First-principles data

Calculations on LiBeBO3 (C222, orthorhombic) with r2SCAN yield a volume per atom of 6.9 Å^3/atom. Experimentally, LiBeBO3 (P-1) has a volume of 8.54 Å³/atom (293 K, diffraction).
With r2SCAN, we obtain for Sc2HfZr2Pt5 (Cmcm) a volume per atom of 18.8 Å^3/atom.
With r2SCAN, we obtain for the calcium lanthanum copper oxide CaLa2Cu2O6 (I4/mmm, tetragonal) a volume per atom of 13.3 Å^3/atom.
Calculations on Ti3AsH (Cmcm, orthorhombic) with r2SCAN yield a volume per atom of 13.2 Å^3/atom.